| formula | symmetry | case | experiment | method | V/N [Å3/atom] |
|---|---|---|---|---|---|
| Na2KAlF6 | Fm-3m | - | - | PET-MAD-S 1.6 (machine-learned potential) | 15 |
| KSrWNbO6 | F-43m | - | - | SevenNet-l3i5 (machine-learned potential) | 14 |
| NbAu7 | Im-3m | - | - | revPBE | 18 |
| CoAg | P63/mmc | antiferromagnetic order between adjacent (11-20) planes | - | PBE | 15 |
| FeNi | Pm-3m | - | FeNi (P4/mmm): volume 11.49 Å³/atom (diffraction) | MACE-MPA-0 (machine-learned potential) | 12 |
| Ta2VC3 | I4/mmm | biaxial ε∥ = -0.75%, (001) plane | - | revTPSS | 10 |
| HfMoSi | Pnma | biaxial ε∥ = +3%, (001) plane | - | PBEsol | 17 |
| Na4BiFe3O8 | R-3m | - | - | PBE+U | 12 |
| SnGe | Imm2 | +0.5% biaxial strain in the (001) plane | - | PBE | 30 |
| B3NPAs | Cm | under 2.5 GPa | - | r2SCAN | 10 |
| MnFePdCo | P4mm | - | - | PBEsol | 13 |
| TaWC2 | P3m1 | - | - | PBE | 13 |
| ordered ZnS0.6Se0.4 | R3m | - | - | LDA | 20 |
| AgZn | P-6m2 | - | AgZn (Pm-3m): volume 15.72 Å³/atom (diffraction) | PBEsol | 15 |
| Re3MoS4Se4 | Pm | - | - | PBE+D3(BJ) | 18 |
| Ge2NbZrO6 | P4/mmm | - | - | SevenNet-0 (machine-learned potential) | 14 |
| SnSiO4 | C2221 | +2.4% uniaxial strain along [100] | - | SevenNet-l3i5 (machine-learned potential) | 18 |
| ordered In0.75Ga0.25P | P-43m | - | - | PET-MAD-S 1.6 (machine-learned potential) | 24 |
| hexagonal diamond silicon | P63/mmc | ε_[1-100] = -1%, uniaxial | unstrained Si (Fd-3m): volume 20.02 Å³/atom (300 K, diffraction) | PBEsol | 20 |
| Pb7Bi4Se13 | C2/m | - | volume 28.43 Å³/atom (100 K, diffraction) | PBEsol | 29 |
| 2H-WSe2 | P63/mmc | +1.2% biaxial strain in the (0001) plane | unstrained WSe2 (P63/mmc): volume 20.26 Å³/atom (diffraction) | optB88-vdW | 22 |
| InAuPdSb | F-43m | - | - | r2SCAN | 20 |
| ordered Ga0.25In0.75As | Pmm2 | - | - | PBEsol | 27 |
| zirconium ditelluride (ZrTe2) | P-3m1 | - | - | rVV10 | 31 |